First-principles data

CuGaOTe in R3m (P = 2 GPa) was studied in r2SCAN, where its volume per atom equals 15.8 Å3/atom.
Within optB88-vdW, Ga2BiI in P-6m2 is found to have a volume per atom of 35.0 Å3/atom.
ordered Mg0.2Zn0.8O in C2/m ([001] axis strained uniaxially by +1.5%) was studied in PBEsol, where its volume per atom equals 9.7 Å3/atom.
Within r2SCAN, NiCu2Zn in P4/mmm is found to have a volume per atom of 11.6 Å3/atom. Experimentally, it has a volume of 12.01 Å³/atom (diffraction).